Calculated properties

r2SCAN run on SnCdSe2, sheet, +0.75% uniaxial strain along a shortest lattice vector finished: m_e* = 0.33 mₑ
rev-vdW-DF2 run on triclinic Se₅S (P1), uniaxial strain ∥ [001]: +2%, transverse dimensions constant finished: m_e* = 0.15 mₑ
PBEsol run on PbSb2O6 (P-31m) finished: m_e* = 0.40 mₑ
PBE run on rhombohedral GaAlLa₂O₆ (R3̄), at 15 GPa finished: m_e* = 1.23 mₑ
PBEsol run on WMoO6 (Amm2) finished: m_e* = 0.45 mₑ
PBEsol run on orthorhombic MoW₂O₉ (Cmmm), biaxial ε_∥ = +1%, (001) plane (remark: doubtful: the gap is so narrow that the bands may be inverted) finished: m_e* = 0.22 mₑ
PBE run on cubic cesium tin fluoride (CsSnF₃) (Pm3̄m) finished: m_e* = 0.34 mₑ
PBE run on Hf2GeSiO8 (I-4m2) finished: m_e* = 0.60 mₑ
LDA run on trigonal Zn₃Cd₃Mg₂O₈ (P3m1), uniaxial strain ∥ [0001]: +2.4%, transverse dimensions constant finished: m_e* = 0.13 mₑ
PBEsol run on wurtzite indium phosphide (P6₃mc), biaxial ε_∥ = -1%, (112̄0) plane finished: m_e* = 0.06 mₑ; vs expt.: InP (P63mc): electron mass = 0.078 m_e (nanostructure, along c, magneto-photoluminescence up to 29 T)
PBEsol run on rhombohedral ZrSc₂PbO₆ (R32) finished: m_e* = 0.76 mₑ
PBEsol run on orthorhombic SnTiPb₂O₆ (Pmm2), +1.5% (001) biaxial strain, out-of-plane dimension fixed finished: m_e* = 0.57 mₑ
AM05 run on trigonal AlIn₂N₃ (P3m1) finished: m_e* = 0.07 mₑ
PBEsol run on GeSi3O8 (Immm), +3% biaxial strain in the (010) plane, other dimensions held finished: m_e* = 0.36 mₑ
PBE run on Na2MnZnAs2 (P-4m2) finished: m_e* = 0.19 mₑ
PBE run on orthorhombic Al₂MnTe₄ (Fmm2) finished: m_e* = 0.62 mₑ
PBEsol run on CaCd2P2 (P-3m1), +2% biaxial strain in the (0001) plane, other dimensions held (remark: doubtful) finished: m_e* = 0.15 mₑ
GFN1-xTB (tight binding) run on GeSi3 (P3m1), -3% biaxial strain in the (0001) plane (remark: doubtful: the gap is so narrow that the bands may be inverted) finished: m_e* = 0.43 mₑ
r2SCAN+D4 run on GaBNAs (P-6m2) finished: m_e* = 0.11 mₑ
LDA run on B2TaNbO8 (I-4m2) (remark: doubtful: the result may have an error that comes from the set-up or the analysis) finished: m_e* = 3.71 mₑ
PBEsol run on tetragonal Ti₂BaSrO₆ (P4/mmm), biaxial ε_∥ = +2%, (001) plane finished: m_e* = 0.58 mₑ
r2SCAN+SOC run on AlBNAs (P-6m2) finished: m_e* = 0.26 mₑ
PBE run on SiGeN2O (Cc), +2% uniaxial strain along [100] finished: m_e* = 0.42 mₑ
mBJ run on rhombohedral Sn₂Cd₂SSe₃ (R3m) finished: m_e* = 0.22 mₑ